Simulation summary

Task: estimate the DFT-HSE06 result for a neutral F interstitial in VTaO4 (C2/m, No. 12) (cell size N_atoms = 36).
Answer: calculated widest DOS gap near the Fermi level E_F 2.257 eV, calculated ε(lowest unoccupied) − ε(highest occupied) 2.257 eV, total magnetization of the cell 11 μ_B and largest single-site spin moment (m_max) 1.616 μ_B

Q: What does r2SCAN+SOC give for a Mn-for-Si substitution (site 2 of 2) in 4H-silicon carbide (P63mc, No. 186) (1 out of 16)?
A: The calculated widest DOS gap near the Fermi level E_F is 0.530 eV and the calculated ε(lowest unoccupied) − ε(highest occupied) is 0.000 eV.
In experiments on undoped SiC (4H, P63mc), the band gap is 3.2 eV (scanning tunnelling spectroscopy).

Q: What does DFT-HSE06 give for a N-for-O substitution in Rb2PuO2Cl4 (C2/m, No. 12) (12.5% N-doped) (remark: doubtful)?
A: The calculated widest DOS gap near the Fermi level E_F is 2.344 eV and the calculated ε(lowest unoccupied) − ε(highest occupied) is 2.344 eV.

Q: What does DD-r2SCANH give for the neutral Sr vacancy (site 2 of 2) in SrBiO3 (R3, No. 146) (cell size N_atoms = 30) (remark: doubtful: the moment doesn't fit the electron count, so bands are partly filled on this k-mesh)?
A: The calculated widest DOS gap near the Fermi level E_F is 1.184 eV, the calculated ε(lowest unoccupied) − ε(highest occupied) is 0.000 eV, the total magnetization of the cell is 1 μ_B and the largest single-site spin moment (m_max) is 0.152 μ_B.

Q: What does M06-SX give for ordered PbSe0.5Te0.5 (C2/m, No. 12)?
A: The calculated widest DOS gap near the Fermi level E_F is 1.228 eV and the calculated ε(lowest unoccupied) − ε(highest occupied) is 1.228 eV.
Experimentally, PbSe0.5Te0.5 (alloy, Fm-3m) has a band gap of 0.3 eV (300 K, optical gap).

Task: estimate the HSE12s result for a Cr-for-Bi substitution in eulytine-type bismuth germanate (1 out of 8).
Answer: calculated widest DOS gap near the Fermi level E_F 4.361 eV, calculated ε(lowest unoccupied) − ε(highest occupied) 4.361 eV, total magnetization of the cell 3 μ_B and largest single-site spin moment (m_max) 2.559 μ_B
As measured, undoped Bi4Ge3O12 (eulytite, I-43d) has a band gap of 4.1 eV (298 K, approximate).

Q: What does DFT-HSE06 give for the neutral Fe vacancy in Sr2FeO3 (Immm, No. 71) (cell size N_atoms = 30)?
A: The calculated widest DOS gap near the Fermi level E_F is 1.978 eV, the calculated ε(lowest unoccupied) − ε(highest occupied) is 1.978 eV, the total magnetization of the cell is 14 μ_B and the largest single-site spin moment (m_max) is 3.487 μ_B.

Task: estimate the DFT-HSE06 result for a S-for-I substitution (site 2 of 2) in ordered NaBr0.2I0.8 (I4/mmm, No. 139) (1 out of 12).
Answer: calculated widest DOS gap near the Fermi level E_F 2.930 eV, calculated ε(lowest unoccupied) − ε(highest occupied) 1.609 eV, total magnetization of the cell 1 μ_B and largest single-site spin moment (m_max) 0.768 μ_B

Task: estimate the DFT-HSE06 result for Al4N3P (Cmc21).
Answer: calculated widest DOS gap near the Fermi level E_F 2.805 eV and calculated ε(lowest unoccupied) − ε(highest occupied) 2.805 eV

Task: estimate the DFT-HSE06 result for an Au-for-Cd substitution (site 1 of 2) in CdHgSSe (Pm, No. 6) (1 out of 8).
Answer: calculated widest DOS gap near the Fermi level E_F 0.772 eV and calculated ε(lowest unoccupied) − ε(highest occupied) 0.000 eV

Task: estimate the DFT-HSE06 result for Y2SiMoO8 (C2).
Answer: calculated widest DOS gap near the Fermi level E_F 3.699 eV and calculated ε(lowest unoccupied) − ε(highest occupied) 3.699 eV

Q: What does DFT-PBEsol give for a Br-for-O substitution (site 2 of 3) in WAlO4 (C2/m, No. 12) (1 out of 24) (remark: doubtful: the moment doesn't fit the electron count, so bands are partly filled on this k-mesh)?
A: The calculated widest DOS gap near the Fermi level E_F is 0.926 eV and the calculated ε(lowest unoccupied) − ε(highest occupied) is 0.000 eV.